First-principles data

1. monoclinic O32PtSi15 (C2/m): r²SCAN0 calculated band gap 6.3 eV
2. rhombohedral GaO6Sc3 (R-3): r2SCAN meta-GGA density 4.39 g/cm³, energy above competing phases 11 meV/atom, cohesive energy 6.58 eV/atom
3. tetragonal AgGaSe2 (P-4m2): r²SCAN+rVV10 volume 24 Å³/atom [lab value: AgGaSe2 (I-42d): volume 24.26 Å³/atom (diffraction)]
4. rhombohedral NdO2Rb (R-3m): r2SCAN meta-GGA formation energy -2.8 eV/atom
5. Rb2NaInF6 (Fm-3m): DD-r²SCANH with spin-orbit coupling excess of the least direct gap over the band gap by DD-r2SCANH 0.00 eV
6. trigonal Cu3Te4V(10-12) surface (P3m1): r²SCAN+rVV10 surface energy 0.4 J/m2
7. tetragonal TaTi4Tl2W3 (P4mm): a learned potential, on a structure that the potential relaxed and DFT didn't volume by a learned potential, on a structure that it relaxed and DFT didn't 18.07 Å³ per atom, formation energy by a learned potential, on a structure that it relaxed and DFT didn't 0.088 eV per atom, energy above rivals by a learned potential, on a structure that it relaxed and DFT didn't 183 meV per atom
8. trigonal Au2N3Ti4 (P-3m1): r2SCAN meta-GGA formation energy -1.4 eV/atom